sulfur(VI) oxide (No. 52) by DFT (LDA) -> theoretical electronic band gap 2.37 eV
TiHfN2O (No. 107) by HISS+SOC -> volume 15.5 Å³ per atom
chalcopyrite zinc germanium diphosphide by DFT (LDA) -> formation energy per atom -0.22 eV atom⁻¹; vs measured: formation enthalpy = -96.7 kJ/mol
anti-ThCr2Si2-type BiGd2O2, +1% biaxial strain in the (001) plane by DFT-PBEsol -> magnetic moment 2.79 μB per atom
PtPdCo4 (F-43m) by EAM (force field) -> modulus of rigidity (Hill average) 74.63 GPa, VRH-averaged elastic modulus E 200.0 GPa, second-order elastic constant C11 284.3 GPa, second-order elastic constant C12 170.4 GPa, second-order elastic constant C44 89.47 GPa, ω_max(Γ) of the simulation cell 458.1 cm⁻¹
InTl3Ba4As4 (No. 8) by optPBE-vdW -> volume 35.1 Å³ per atom
bismuth selenide chloride (No. 36) by rev-vdW-DF2 -> theoretical electronic band gap 1.25 eV
ordered Hf0.5Ti1.5C (No. 6) by N12 -> formation energy per atom -0.67 eV atom⁻¹
strontium hafnium oxide (No. 63), +3% biaxial strain in the (001) plane by DFT (r2SCAN) -> a-axis lattice constant 3.302 Å, b-axis lattice constant 11.14 Å, c-axis length 7.667 Å, calculated density 7.400 g/cc, average distance from each atom to its closest neighbor 2.188 Å, smallest first-neighbour distance of strontium 2.493 Å; vs measured: unstrained SrHfO3 (perovskite): density = 7.74 g/cm³ (from unit-cell volume)
CuPt2 (No. 15), on the lattice of Al2Cu by rev-vdW-DF2 -> DOS within ~0.2 eV of E_F 1.246 states/eV per atom
CaAuSb (P63mc) by optB86b-vdW -> DOS within ~0.2 eV of E_F 0.080 states/eV per atom
Mg3W2N6 (I4/mmm) by DFT (r2SCAN) -> volume 12.0 Å³ per atom
Ca2AlF8 (C2/m), +1.5% shear strain between [100] and [010] by hybrid DFT (HSE06) -> theoretical electronic band gap 0.00 eV
ordered SnS0.25Se0.75 (No. 166) by DFT-PBEsol -> wavenumber of the lowest-lying optical phonon at the Brillouin zone centre (negative if imaginary) 33.02 cm⁻¹
BAl4As4Sb (No. 119) by DD-PBE0 -> theoretical E_g (direct) 0.952 eV
Na2Cs2OIBr (No. 107) by DFT-PBEsol -> volume 31.9 Å³ per atom
In2AuNb (No. 123) by hybrid DFT (HSE06) -> θ_D from the mean sound velocity 279.1 K
Zr2AuAl3 (R-3m) by hybrid DFT (HSE06) -> second-order elastic constant C33 267.8 GPa, second-order elastic constant C44 83.06 GPa, Poisson's ratio (Voigt–Reuss–Hill average) 0.225, speed of sound (longitudinal, polycrystalline) 5.914 km/s, v_t (polycrystal) 3.523 km/s, θ_D from the mean sound velocity 446.1 K
AgAu (No. 51) by r²SCAN-L -> DOS within ~0.4 eV of E_F 0.282 states/eV per atom, Drude plasma energy ħω_p averaged over directions 8.058 eV, directionally averaged resistivity–mean free path product 10.11 10⁻¹⁶ Ω m²; vs measured: Au0.5Ag0.5 (alloy, Fm-3m): plasma energy = 9.02 eV (film, Drude term of a Drude plus two-critical-point model)
VNIBr3 (P-1), on the lattice of VNICl3 by r²SCAN+D3(BJ) (remark: without LO-TO splitting) -> maximum zone-center phonon frequency (no LO-TO splitting) 1063 cm⁻¹
Hg3Mg3S4Se2 (No. 156), on the lattice of Cd3Hg3S4Se2 by DFT (r2SCAN) -> average distance from each atom to its closest neighbor 2.571 Å, mean bond length between the Mg site and its 4 nearest neighbours 2.546 Å
TiSiC2 (No. 160), -1% uniaxial strain along [0001] by DFT (r2SCAN) -> theoretical electronic band gap 1.57 eV
AlGa3N2P2 (No. 38) by hybrid DFT (HSE06) -> formation energy per atom -0.40 eV atom⁻¹
RbAsS2 (No. 9), -1% biaxial strain in the (010) plane by DFT (r2SCAN) (remark: without LO-TO splitting) -> maximum zone-center phonon frequency (no LO-TO splitting) 440 cm⁻¹